First-principles data

La2Ag3Au [Pmm2] was studied in DFT-HSE06, where its volume equals 25.1 Å³/atom.

Within DFT-PBEsol, TaAs2 (tantalum diarsenide) [C2/m] ([010] axis strained uniaxially by -1.5%) is found to have an energy relative to the unstrained cell of 2.614 meV/atom and a uniaxial stress, positive in tension of -3.129 GPa.

Within BEEF-vdW, Mg3Zn3S4Te2 [P3m1] is found to have a formation energy of -0.90 eV/atom.

Within r²SCAN+D4, Al5N3P2 [I4/mmm] (remark: doubtful: it includes the strain energy of another functional's geometry) is found to have a formation energy of -0.56 eV/atom.

Within HSE06+D3, HgInTeI [P3m1] (biaxially strained by +0.8% in the (0001) plane) is found to have a computed band gap of 1.26 eV.

Within DFT-r2SCAN, a sheet of In2O is found to have a mean distance to the nearest neighbour of 2.419 Å, a height between the outermost atoms of 3.144 Å, a lattice constant a of 3.185 Å and a mean distance from the In site to its 3 nearest neighbours of 2.419 Å.

ZrNbCu2Sn4 [Cmm2] (P4mm order) was studied in DFT-HSE06, where its computed band gap equals 0.00 eV.

Ca2LaInS4 [P2/m] (+1.2% biaxial strain in the (001) plane) was studied in DFT-r2SCAN, where its volume equals 25.9 Å³/atom.

Within DFT-r2SCAN, Mn2PtCu8 [C2/m] (remark: not the ground state) is found to have a formation energy of -0.06 eV/atom.

Within SevenNet-l3i5 (machine-learned potential), In5AlP4Bi2 [P3m1] is found to have a formation energy of -0.11 eV/atom.

Au6Pt5 [Immm] was studied in DFT-r2SCAN (remark: doubtful), where its lattice constant c equals 11.85 Å.

Cu3Au-type Ni3Sn (under uniaxial strain of +2.4% in the [001] direction, other dimensions fixed) was studied in DFT-r2SCAN (remark: doubtful: the average over energy may be far from the value at the Fermi level itself, and can even change the other way), where its density of states within about 0.2 eV of the Fermi level equals 0.692 states/eV per atom.

Within DFT-r2SCAN, In6S7 (hexaindium heptasulfide) [P2_1/m] (biaxially strained by -1.5% in the (010) plane) is found to have a volume of 23.0 Å³/atom. In experiments on unstrained In6S7 (P21/m), the volume is 22.86 Å³/atom (diffraction).

Within DFT-HSE06, Co4Pt5Cu [P4/mmm] (ε_biax = +3% in the (001) plane, all other strains zero) is found to have a computed band gap of 0.00 eV.

Rb3MnCl5 [I4/mcm] was studied in HISS (remark: doubtful), where its hole mass (harmonic mean over directions) equals 2.082 m_e.

Pb5SSe2Te2 [R-3m] (R-3m order with 43% unlike pairs) was studied in DFT-r2SCAN, where its energy relative to the R-3m order with 29% unlike pairs equals -0.104 meV/atom.

Within DFT (LDA), Hf3Fe [P4/mmm] is found to have a volume of 17.4 Å³/atom.

Within DFT (LDA), HfZr2Mn3 [P-3m1] (FM state) is found to have a spin polarisation near the Fermi level of -55.89 % and a largest spin moment on one atom of 1.154 μB.

Y4HfSi3O14 [R-3m] was studied in DFT-r2SCAN, where its hole mass (harmonic mean over directions) equals 1.581 m_e.

MgZr3P [Pm-3m] was studied in DFT-r2SCAN, where its density equals 4.623 g/cm³, its mean distance to the nearest neighbour equals 2.657 Å, its lattice constant a equals 4.907 Å and its mean distance from the P site to its 6 nearest neighbours equals 2.453 Å.

Within SevenNet-l3i5 (machine-learned potential), Sc9Al3SO2 [P-3m1] is found to have a volume of 18.8 Å³/atom.

Within r²SCAN+rVV10, CAuClSe [Cmcm] is found to have a hole mass (harmonic mean over directions) of 1.189 m_e.

LiCrTe2 [P-3m1] was studied in DFT-PBEsol, where its elastic constant C44 equals 28.70 GPa, its largest spin moment on one atom equals 3.016 μB, its Poisson's ratio (Hill average) equals 0.246, its longitudinal speed of sound in a polycrystal equals 3.637 km/s, its transverse speed of sound in a polycrystal equals 2.112 km/s and its elastic Debye temperature equals 248.3 K. In the lab, it shows an ordered moment of 3.09 μB (for Cr, 1.8 K, neutron powder diffraction).

DyCuPb [F-43m] was studied in DFT-HSE06, where its computed band gap equals 0.00 eV.